Calculated properties

With LDA (VWN), we obtain for the Pd-Pb compound Pd5Pb in R32, #155 a mean density of states in a window of roughly ±0.2 eV centred on EF of 0.717 states/eV per atom.
Calculations on PCl3 in P6_3, #173 with rVV10 yield a theoretical Eg^dir of 3.761 eV.
Calculations on Rb2TiF6 (rubidium titanium fluoride) in Fm-3m, #225 with HSE06 yield a density of 3.331 g/cm³, a nearest-neighbor distance averaged over all atoms of 2.142 Å, a unit cell dimension a of 8.722 Å and a ⟨dNN⟩ (Rb site, 12-fold coordination) of 3.100 Å. In the lab, Rb2TiF6 (P-3m1) shows a density of 3.6 g/cm³.
With PET-OMat-S (machine-learned potential), we obtain for TiRh4Zn2Ge (titanium rhodium zinc germanide) in P4/mmm, #123 a lowest q = 0 optical phonon frequency ν_opt (minus sign if imaginary) of 115.3 cm⁻¹.
Calculations on SnPbGe2Te6 in P312, #149 (biaxially strained by -0.5% in the (0001) plane) with r2SCAN+rVV10 yield a mean density of states in a window of roughly ±0.2 eV centred on EF of 0.284 states/eV per atom, an energy difference ΔE with respect to the unstrained lattice of 0.399 meV per atom and an average in-plane normal stress (+ tensile, − compressive) of -0.373 GPa.
With M06, we obtain for CdScAlSe3Te in P1 a theoretical Eg^dir of 3.307 eV.
With LDA, we obtain for In2S2Se in I41md an atomic volume of 29.0 Å^3/atom.
With r²SCAN, we obtain for BeO (beryllium oxide) in I4/m, #87 (biaxially strained by +3% in the (001) plane) a strain component in the direction normal to (001) of -1.391 %.
With r2SCAN+D3(BJ), we obtain for KHI2 in I4/mcm, #140 (remark: without LO-TO splitting) a maximum zone-center phonon frequency (no LO-TO splitting) of 776 cm⁻¹.
Calculations on AgAuSnO2 (silver gold tin oxide) in C2/c, #15 with PBEsol yield an electron band mass of 0.42 m_0.
Calculations on the W-Ru-Co-Ni compound WRuCoNi in Pmmm, #47 with WC yield a mean density of states in a window of roughly ±0.2 eV centred on EF of 0.685 states/eV per atom, an avg. Fermi velocity vF of 2.847 10⁵ m/s, a spin polarisation near the Fermi level of -28.64 % and a largest on-site spin moment of 0.584 μB.
Calculations on NaCl-type InSe (under uniaxial strain of +3% in the [001] direction) with PBEsol (remark: without LO-TO splitting) yield a maximum zone-center phonon frequency (no LO-TO splitting) of 115 cm⁻¹. When unstrained InSe (gamma (layered), R3m) is measured, the highest zone-centre phonon is 227 cm⁻¹ (Raman).
With r2SCAN+D3(BJ), we obtain for CSe2 in Cmce, #64 (at 6 gigapascals) (remark: without LO-TO splitting) a maximum zone-center phonon frequency (no LO-TO splitting) of 1310 cm⁻¹.
Calculations on InGaAl2P4 (indium gallium aluminum phosphide) in Amm2, #38 with PBEsol yield an atomic volume of 21.5 Å^3/atom.
Calculations on AgLiTe (silver lithium telluride) in Pnma, #62 with LDA yield a theoretical Eg^dir of 0.560 eV.
Calculations on SnTiSSe3 in P3m1, #156 with HSE06+D3(BJ) yield a theoretical Eg^dir of 0.835 eV.
With PET-OMAD-S (machine-learned potential), we obtain for the Pb-Sn compound Pb7Sn3 in C2/m, #12 (biaxially strained by -1% in the (001) plane) a lowest q = 0 optical phonon frequency ν_opt (minus sign if imaginary) of 25.13 cm⁻¹.
Calculations on In2Ga3N5 (indium gallium nitride) in I-4m2, #119 with PET-MAD-S 1.6+D3(BJ) (machine-learned potential) yield a polycrystalline shear modulus in the Voigt-Reuss-Hill approximation of 82.52 GPa, a Young's modulus (Voigt–Reuss–Hill average) of 213.1 GPa, an elastic tensor component C11 of 310.2 GPa, an elastic tensor component C12 of 59.72 GPa, an elastic tensor component C13 of 138.4 GPa and an elastic tensor component C33 of 239.2 GPa.
Calculations on Sc2InAlN4 (scandium indium aluminum nitride) in P4mm, #99 with HSE06 yield a unit cell dimension a of 3.162 Å, a length of lattice vector c of 8.813 Å, a density of 5.421 g/cm³, a nearest-neighbor distance averaged over all atoms of 2.124 Å, a distance from indium to the closest atom in its first coordination shell of 2.180 Å and a d_max from In to its first coordination shell of 2.313 Å.
Calculations on the Mo-Cu-Al compound Mo2CuAl5 in P4/mmm, #123 with LDA yield an atomic volume of 14.1 Å^3/atom.
With HSE06, we obtain for CdBe3SeTe3 in Amm2, #38 an atomic volume of 23.9 Å^3/atom.
Calculations on Au4SnSb in P4mm with WC yield a theoretical Eg of 0.00 eV.
Calculations on Nb2O5 (niobium oxide) in C2/m, #12 (uniaxially strained by +1.6% along [100], zero transverse strain) with HSE06 yield a theoretical Eg of 3.95 eV. In experiments on unstrained Nb2O5 (phase not stated), the band gap is 3.4 eV (approximate).
With CAM-B3LYP, we obtain for the Mg-Zr-Ir-Al compound MgZrIrAl in F-43m, #216 a lowest q = 0 optical phonon frequency ν_opt (minus sign if imaginary) of 156.7 cm⁻¹.